layered LiCoO2 (R-3m): theory against experiment

Volume. Calculations give 8.163 Å³/atom with SevenNet-0 (machine-learned potential), 8.216 Å³/atom with PBE, 7.99 Å³/atom with vdW-DF-cx, 7.96 Å³/atom with r2SCAN+U, 7.78 Å³/atom with r2SCAN0, 7.892 Å³/atom with PBEsol, 8.485 Å³/atom with RPBE, 7.995 Å³/atom with PET-MAD-S 1.6 (machine-learned potential), 7.94 Å³/atom with r²SCAN, 7.742 Å³/atom with LDA+U, 7.83 Å³/atom with r2SCAN+D3, 7.9 Å³/atom with PBE0, 7.9 Å³/atom with HSE06 and 7.64 Å³/atom with HSE06+D3. Measurements give 8.04 Å³/atom (298 K, diffraction).

Transverse speed of sound. Calculations give 4.267 km/s with LDA, 4.247 km/s with PBE, 4.54 km/s with r2SCAN+U, from the elastic constants, 4.23 km/s with PBEsol, 4.54 km/s with r2SCAN+U, 3.605 km/s with MACE-MPA-0 (machine-learned potential), 4.179 km/s with revPBE, 4.166 km/s with PET-OMAD-S (machine-learned potential) and 4.472 km/s with r²SCAN. In the lab it is 4.088 km/s (polycrystal, 95% dense, ultrasonic pulse-echo) and 4.09 km/s (roughly, at 95% of full density, by pulse-echo ultrasound, on a textured polycrystal).

Longitudinal speed of sound. Calculations give 6.914 km/s with MACE-MPA-0 (machine-learned potential), 7.417 km/s with PBEsol, 7.524 km/s with LDA, 7.666 km/s with r²SCAN, 7.327 km/s with PBE, 7.72 km/s with r2SCAN+U, 7.246 km/s with revPBE, 7.72 km/s with r2SCAN+U, from the elastic constants and 7.303 km/s with PET-OMAD-S (machine-learned potential). Measurements give 6.96 km/s (roughly, at 95% of full density, by pulse-echo ultrasound, on a textured polycrystal).